DFT results

| Formula | Space group | experiment | Theory | Result |
|---|---|---|---|---|
| ordered FeGa0.5Al0.5 | I4/mmm | - | r²SCAN | formation energy from the elements -0.11 eV/atom |
| Fr4K2BiSb | P-6m2 | - | r2SCAN+rVV10 | minimum potassium–bismuth bond distance d_min 3.62 angstrom; minimum potassium–antimony bond distance d_min 3.62 angstrom; dNN(Fr–Fr) 4.04 angstrom; minimum francium–antimony bond distance d_min 4.11 angstrom |
| Y4AsTe3 | Cmmm | - | r2SCAN+rVV10 | density of electronic states at εF 0.42 per eV per atom |
| CaCrO3 | C2/c | - | r2SCAN+U | volume per atom 10.5 A^3/atom |
| Sr2Pd5Cu2Bi | P4/mbm | - | r²SCAN | Bi 6p PDOS per atom integrated over occupied states 3.6; mean energy of the filled bismuth 6p states measured from the Fermi level -2.99 eV |
| Co3Be2Si | P-3m1 | - | r²SCAN | Co 3d PDOS per atom integrated over occupied states 8.0; mean energy of the filled cobalt 3d states measured from the Fermi level -2.00 eV; Si 3p PDOS per atom integrated over occupied states 2.7; mean energy of the filled silicon 3p states measured from the Fermi level -5.13 eV |
| CoPt3 | Pmmm | Co0.25Pt0.75 (Pm-3m): saturation moment per atom = 0.61 μB | r²SCAN | net magnetization 0.79 μB per atom |
| BiAm3Sn4O14 | R-3m | - | r²SCAN | hole effective mass mh* in the (001) plane 3.6 m_e; hole effective mass along the c axis 13 m_e |